{"compound": "MoSSe", "space_group": "Cm, No. 8", "system": "freestanding sheet, 3 layers thick", "method": "DFT (LDA)", "remark": "doubtful", "electron affinity [eV]": 4.51}
{"compound": "ZrCo6Ge6", "space_group": "P6/mmm, No. 191", "method": "DFT-PBE", "lattice constant a [Å]": 5.067, "lattice constant c [Å]": 7.769, "density [g/cm³]": 8.465, "mean distance to the nearest neighbour [Å]": 2.455, "shortest distance between two atoms [Å]": 2.430, "measured": "a = 5.061, c = 7.808 Å (diffraction), density = 8.45 g/cm³"}
{"compound": "W2S3O3", "space_group": "Fmmm", "method": "DFT-r2SCAN", "mean distance from S to its 2 nearest neighbours [Å]": 2.340}
{"compound": "VSi3C4", "space_group": "P3m1, No. 156", "system": "P_C center (site 3 of 4), 1 in every 16 substituted", "method": "DFT-PBEsol", "remark": "doubtful", "net spin moment of the cell [μB]": 2.967}
{"compound": "TaFe3", "space_group": "Fm-3m", "method": "EAM (force field)", "bulk modulus [GPa]": 219}
{"compound": "CoNiGeSi(010)", "space_group": "Pmn21, No. 31", "system": "film thickness 5.3 Å", "method": "DFT-PBE", "work function [eV]": 4.71}
{"compound": "TiFeS2(10-10)", "space_group": "P-3m1, No. 164", "system": "film thickness 5.8 Å", "method": "DFT-PBE", "work function [eV]": 4.47}
{"compound": "ScSbO4", "space_group": "I-4, No. 82", "system": "Lu_Sc center, 1 in every 8 substituted", "method": "revPBE", "remark": "doubtful: it includes the strain energy of another functional's geometry", "substitution energy [eV]": 0.06}
{"compound": "PbCdSSe", "space_group": "R3m, No. 160", "method": "DFT-PBEsol", "hole mass (harmonic mean over directions) [m_e]": 0.455}
{"compound": "Co", "space_group": "Fm-3m, No. 225", "method": "DFT-r2SCAN", "net magnetic moment [μB per atom]": 1.87, "measured": "saturation moment per atom = 1.751 μB (β)"}
{"compound": "CoNiSi4", "space_group": "C2/m", "system": "(110) surface, 10.8 Å film", "method": "DFT-PBEsol", "work function [eV]": 5.07}
{"compound": "NiAs2(001)", "space_group": "C2/c, No. 15", "system": "film thickness 10.5 Å", "method": "DFT-PBEsol", "mean distance to the nearest neighbour [Å]": 2.276, "distance between the film's outermost nuclei [Å]": 9.286, "shortest distance between two atoms [Å]": 2.232}
{"compound": "pseudobrookite-type MgTi2O5(001)", "system": "film thickness 15.2 Å", "method": "rigid-ion Morse (force field)", "surface energy [J/m²]": 1.41}
{"compound": "Hf2Ti4C3N3", "space_group": "P1, No. 1", "system": "P_C center (site 3 of 3), 1 in every 6 substituted", "method": "DFT-r2SCAN", "lattice constant a [Å]": 3.161, "lattice constant b [Å]": 5.473, "lattice constant c [Å]": 8.271, "mean distance from the doped site to its 6 nearest neighbours [Å]": 2.332, "change in volume per atom [%]": 4.125}
{"compound": "Sb2Se3", "space_group": "Pnma", "system": "sheet, 3 layers", "method": "HSE06@PBE", "calculated smallest direct gap [eV]": 1.336, "measured": "bulk Sb2Se3 (orthorhombic, Pnma): smallest direct gap = 1.17 eV (298 K)"}
{"compound": "TiVSi4", "space_group": "F222, No. 22", "method": "AM05", "remark": "doubtful: it includes the strain energy of another functional's geometry", "formation energy [eV per atom]": -0.67}
{"compound": "Au2InGa2(0001)", "space_group": "P63/mmc, No. 194", "system": "film thickness 19.3 Å", "method": "DFT-PBEsol", "calculated band gap [eV]": 0.00}
{"compound": "ferroelectric LiNbO3", "space_group": "R3c, No. 161", "system": "neutral V_Nb center, 40-atom supercell", "method": "DFT-PBEsol", "mean outward shift of the defect site's first shell of neighbours [Å]": 0.311, "largest shift of a host atom [Å]": 0.638}
{"compound": "GaAlAsSb(11-20)", "space_group": "P3m1, No. 156", "system": "film thickness 8.4 Å", "method": "DFT-r2SCAN", "mean distance to the nearest neighbour [Å]": 2.480, "distance between the film's outermost nuclei [Å]": 7.114, "shortest distance between two atoms [Å]": 2.405}
{"compound": "3C-SiC", "space_group": "F-43m", "system": "(110) surface, 4.6 Å film, hydrogen-capped", "method": "PBE0@PBE", "ionization potential [eV]": 6.26}
{"compound": "B1 TaC(110)", "system": "film thickness 6.3 Å", "method": "DFT-PBEsol", "density of states within about 0.2 eV of the Fermi level [states/eV per atom]": 0.400}
{"compound": "W", "space_group": "Im-3m", "method": "DFT-r2SCAN", "density of states within about 0.4 eV of the Fermi level [states/eV per atom]": 0.410}
{"compound": "Ti2MnCo", "space_group": "Fm-3m", "system": "neutral Ti vacancy, 32-atom cell, from the pure elements", "method": "DFT-PBEsol", "formation energy [eV]": 4.06}
{"compound": "Cd5S2Se2Te(100)", "space_group": "I-4m2, No. 119", "system": "film thickness 4.3 Å", "method": "DFT-r2SCAN", "surface energy [J/m²]": 0.31}
{"compound": "InGa2AlAs4", "space_group": "P3m1", "system": "neutral As vacancy (next to 1 Al and 3 Ga), 32-atom cell, from the pure elements", "method": "DFT-PBEsol", "formation energy [eV]": 3.02}
{"compound": "wurtzite InN", "space_group": "P63mc", "system": "(11-20) surface, 5.3 Å film", "method": "DFT-PBE", "electron affinity [eV]": 4.76, "measured": "InN (P63mc): electron affinity = 5.8 eV"}
{"compound": "Sr2CN2Cl2(010)", "space_group": "C2/m, No. 12", "system": "film thickness 4.2 Å", "method": "HSE06@PBE", "calculated band gap [eV]": 4.31}
{"compound": "InTe", "space_group": "I4/mcm", "system": "P substituting for Te, under +1% of biaxial strain in the (001) plane, 1 in 16", "method": "DFT-PBEsol", "remark": "doubtful", "substitution energy [eV]": 1.12}
{"compound": "Cr2Mo2FeCoB4", "space_group": "P2/m, No. 10", "method": "SevenNet-l3i5 (machine-learned potential)", "bulk modulus [GPa]": 278}
{"compound": "MoSeTe", "space_group": "P-6m2", "system": "neutral Mo interstitial, under -0.75% of biaxial strain in the (0001) plane, 24-atom cell, from the pure elements", "method": "MACE-MPA-0 (machine-learned potential)", "remark": "doubtful: it includes the strain energy of another functional's geometry", "formation energy [eV]": 2.55}
{"compound": "SnGeO4", "space_group": "P2/c, No. 13", "system": "neutral V_O center (next to 1 Ge and 2 Sn), 24-atom supercell", "method": "DFT-PBEsol", "calculated widest gap near the Fermi level [eV]": 1.345, "calculated gap between filled and empty levels [eV]": 1.345}
{"compound": "PdNiSi2(010)", "space_group": "P21/m, No. 11", "system": "film thickness 3.4 Å", "method": "DFT-PBE", "surface energy [J/m²]": 1.43}